First-principles data

TaSe2 (tantalum diselenide) in R3m, at 6 GPa | optB88-vdW | volume 21 Å³ per atom; vs measured: TaSe2 (P63/mmc) at ambient pressure: volume 21.75 Å³/atom (diffraction)
SnCl2F in I4/mmm | B1WC | calculated smallest direct gap 3.288 eV
NaBaHfNbO6 in F-43m | SevenNet-l3i5+D3(BJ) (machine-learned potential) | bulk modulus 173 GPa
Zr2NbSi2 in P4/mbm, uniaxial [110] strain of -2.4% | r2SCAN | volume 18 Å³ per atom